DFT-LDA run on Na4OBr2 [I4/mmm] finished: cell volume per atom = 20.0 Å3/atom [expt.: volume = 21.77 Å³/atom (diffraction)]
SevenNet-0+D3(BJ) (machine-learned potential) run on matlockite-type BaFI finished: cell volume per atom = 28.9 Å3/atom [expt.: volume = 28.74 Å³/atom (diffraction)]
PET-OMAD-S (machine-learned potential) run on Mg4Sn3SiN8 [R3m] finished: cell volume per atom = 13.2 Å3/atom
PET-OMat-S (machine-learned potential) run on NiCo2RuSi8 [Cmmm] finished: cell volume per atom = 13.6 Å3/atom
PET-OMat-S (machine-learned potential) run on Na4PdAu3Pb4 [C222] finished: cell volume per atom = 24.8 Å3/atom
PET-MAD-S 1.6 (machine-learned potential) run on ordered AlP0.5Sb0.5 [C2] finished: cell volume per atom = 24.7 Å3/atom
MACE-MPA-0 (machine-learned potential) run on HfSiO4 [I41/amd] finished: cell volume per atom = 11.0 Å3/atom [expt.: volume = 10.73 Å³/atom (diffraction)]
AM05 run on zincblende InP [F-43m] finished: cell volume per atom = 25.9 Å3/atom [expt.: volume = 25.41 Å³/atom (diffraction)]
GGA-PBE run on K8SnPbI12 [P2/m] finished: cell volume per atom = 43.9 Å3/atom
DFT-LDA run on WC-type TaN finished: cell volume per atom = 10.4 Å3/atom [expt.: volume = 10.78 Å³/atom (diffraction)]
r2SCAN meta-GGA run on CsCl-type AlRu finished: cell volume per atom = 13.3 Å3/atom [expt.: volume = 13.39 Å³/atom (diffraction)]
GGA-PBEsol run on Zn3CdMg2O6 [P31m] finished: cell volume per atom = 12.4 Å3/atom
PET-OMAD-S (machine-learned potential) run on beta-Hg [I4/mmm] (remark: doubtful: it relaxed to a cell whose proportions differ from the given one's by over 8%) finished: cell volume per atom = 23.8 Å3/atom [expt.: Hg (P21/c): volume = 45.13 Å³/atom (diffraction)]
TPSS run on Th [Fm-3m] finished: cell volume per atom = 31.7 Å3/atom [expt.: volume = 32.86 Å³/atom (diffraction)]
GGA-PBEsol run on B4PN3 [P-43m] finished: cell volume per atom = 7.3 Å3/atom
DFT-LDA run on B20 NiSi finished: cell volume per atom = 10.8 Å3/atom [expt.: NiSi (Pnma): volume = 12.10 Å³/atom (diffraction)]
r2SCAN meta-GGA run on B2 CuPd [Pm-3m] finished: cell volume per atom = 13.3 Å3/atom [expt.: volume = 13.34 Å³/atom (diffraction)]
PET-MAD-S 1.6+D3(BJ) (machine-learned potential) run on Bi3SbS2TeSe3 [Cm] finished: cell volume per atom = 28.3 Å3/atom
PET-OMat-S (machine-learned potential) run on Al3Ga2InN6 [Cm] finished: cell volume per atom = 11.8 Å3/atom
GGA-PBEsol run on ordered ZnTe0.25S0.75 [P-43m] finished: cell volume per atom = 21.3 Å3/atom
EAM (force field) run on Ag2Au3Pt5 [P1] finished: cell volume per atom = 15.6 Å3/atom
SevenNet-l3i5 (machine-learned potential) run on GaIn2As3 [P3m1] finished: cell volume per atom = 27.7 Å3/atom
SevenNet-0 (machine-learned potential) run on SnSi3 [P3m1] finished: cell volume per atom = 23.6 Å3/atom
PET-OMAD-S (machine-learned potential) run on GaTlPAs [P3m1] finished: cell volume per atom = 24.9 Å3/atom
GGA-PBEsol run on In2Si2O7 [C2/m] finished: cell volume per atom = 12.1 Å3/atom [expt.: volume = 11.89 Å³/atom (300 K, diffraction)]
SevenNet-l3i5 (machine-learned potential) run on WCrO6 [P4cc] finished: cell volume per atom = 13.8 Å3/atom
GGA-PBEsol run on Sr3Ca3Au2ZnHg [Amm2] finished: cell volume per atom = 30.0 Å3/atom
GGA-PBEsol run on ZrSiO4 [P2] finished: cell volume per atom = 16.8 Å3/atom [expt.: ZrSiO4 (I41/amd): volume = 10.91 Å³/atom (diffraction)]
GGA-PBEsol run on AlSc5N6 [P2/m] finished: cell volume per atom = 10.7 Å3/atom
SevenNet-l3i5 (machine-learned potential) run on scheelite ZrGeO4 finished: cell volume per atom = 10.8 Å3/atom [expt.: volume = 10.41 Å³/atom (diffraction)]
GGA-PBE run on InScLa2O6 [P2_1/c] finished: cell volume per atom = 14.0 Å3/atom
PET-MAD-S 1.6+D3(BJ) (machine-learned potential) run on InBPSb [P3m1] finished: cell volume per atom = 21.4 Å3/atom